## WNbTa2C3 [R3m]
HISS+SOC results
calculated band gap: 0.0 eV

## MoV6 [R-3], under biaxial strain of +3% in the (0001) plane, other dimensions fixed
r2SCAN+rVV10 results
calculated band gap: 0.0 eV

## HfSnSiGeO7 [P1]
HSE06 results
calculated band gap: 4.1 eV

## Li2SrTe2 [I4/mmm]
PBEsol results
bulk modulus: 34 GPa

## ordered BCl1.5I1.5 [P-6], pressure: 1 GPa
LDA results
lowest optical phonon at the zone centre (negative if imaginary): 42.25 cm⁻¹

## Ru3Ti2Zr [P4/mmm]
HSE06 results
remark: doubtful: it includes the strain energy of another functional's geometry
formation energy: -0.9 eV/atom

## Zr2SSe2Te [Pm]
r2SCAN+D3(BJ) results
volume: 27 Å³/atom

## SnCa6O8 [Fm-3m]
LDA+U results
hole mass (harmonic mean over directions): 1.040 m_e

## AgNi2V [P4/mmm]
HSE06 results
formation energy: 0.1 eV/atom

## CuCo7 [Fm-3m]
PBEsol results
magnetic moment: 1.4 μB/atom

## PdTlF3 [Pm-3m]
PBEsol results
density of states within about 0.4 eV of the Fermi level: 0.277 states/eV per atom

## silver(I) dicyanamide (AgC2N3) [Pnma], +2% equibiaxial strain in (001)
vdW-DF2 results
calculated band gap: 3.8 eV

## ordered Hg0.2Zn0.8Te [R3m], pressure: 1 GPa
TM results
calculated smallest direct gap: 0.730 eV

## K5H4Cl [Immm], at the lattice parameters of Rb5H4Cl
PBEsol results
lowest optical phonon at the zone centre (negative if imaginary): 32.87 cm⁻¹
mean electronic relative permittivity: 2.631
long-wavelength refractive index (mean over directions): 1.622

## NaK2H3F6 [C2/m]
PBEsol results
electron effective mass: 0.63 m_e

## Y4GeO8 [C2/m]
LDA results
electron effective mass: 0.58 m_e

## WTaN [P31m]
PBEsol+SOC results
remark: doubtful: it includes the strain energy of another functional's geometry
formation energy: -0.6 eV/atom

## Ag2B2TeS2Se [C2]
TPSS results
remark: doubtful: the cell and its end members may not have kept one structure
energy of mixing from Ag2B2S3Se and Ag2B2Te3Se in the C2 structure: -7.590 meV/atom

## Al2GaN3 [Imm2], -2% equibiaxial strain in (001)
HSE06 results
calculated smallest direct gap: 4.670 eV
experiment: Al2GaN3 (alloy, P63mc): band gap 4.87 eV (film, optical transmittance and reflectance)

## Cd2GeSe4 [I-4]
PBEsol results
formation energy: -0.4 eV/atom

## Pd4PtNiMg6 [I4/mmm], [001] axis strained by +1.6%, remaining dimensions unchanged
PBEsol results
lowest optical phonon at the zone centre (negative if imaginary): 79.77 cm⁻¹

## GaBr2I [P-1], pressure: 4 GPa
HSE06+D3 results
calculated smallest direct gap: 3.639 eV

## In3Ru6TaZr2 [Cmmm]
MACE-MPA-0 (machine-learned potential) results
transverse speed of sound in a polycrystal: 2.856 km/s
elastic Debye temperature: 369.4 K

## V3Te4 [P63/m]
PBEsol results
volume: 22 Å³/atom
experiment: V3Te4 (C2/m): volume 22.29 Å³/atom (diffraction)